- Zr3TiO8 in P-43m, #215: HSEsol theoretical min. direct gap 5.124 eV
- GeSi3O8 in Pmmm, #47: GW (G0W0@PBEsol) theoretical min. direct gap 6.669 eV
- La3AgSiS7 in P6_3, #173, biaxial ε∥ = -0.5%, (0001) plane: hybrid DFT (HSE06) theoretical min. direct gap 3.113 eV
- Sn2ZrTiO6 in P4mm, #99: DFT-LDA theoretical min. direct gap 1.610 eV
- HfTiS4 in Pc, #7: TPSS theoretical min. direct gap 0.733 eV
- AlB5N6 in Cm, #8: HSE06@PBE theoretical min. direct gap 4.290 eV
- wurtzite GaP: GW (G0W0@PBE) theoretical min. direct gap 1.863 eV; vs observed: GaP (P63mc): band gap 2.19 eV (nanostructure, film, 10 K, photoluminescence excitation)
- Rb2BaZnF6 in P4/mmm, #123: HSE06@PBE theoretical min. direct gap 5.938 eV
- LaOI in P4/nmm, #129: hybrid DFT (HSE06) theoretical min. direct gap 4.778 eV; vs observed: band gap 4.82 eV (powder, diffuse reflectance)
- NbVO5 in Pmn2_1, #31, uniaxially strained by -3% along [010]: DFT (PBE) theoretical min. direct gap 1.854 eV
- MgZnGe2O6 in Pmc2_1, #26: HSE06@PBE theoretical min. direct gap 3.844 eV
- Se2SiO6 in P21/c: DFT-LDA theoretical min. direct gap 4.241 eV
- SnGeS2Se2, atomically thin sheet: HSE06@PBE theoretical min. direct gap 0.980 eV
- BaTiSe2H2 in Pmm2, #25: GLLB-SC theoretical min. direct gap 1.174 eV
- rock-salt CaTe: GW (G0W0@PBE) theoretical min. direct gap 4.209 eV
- MgCdTe2 in R3m, #160, biaxial ε∥ = -3%, (0001) plane: GW (G0W0@PBE) theoretical min. direct gap 2.286 eV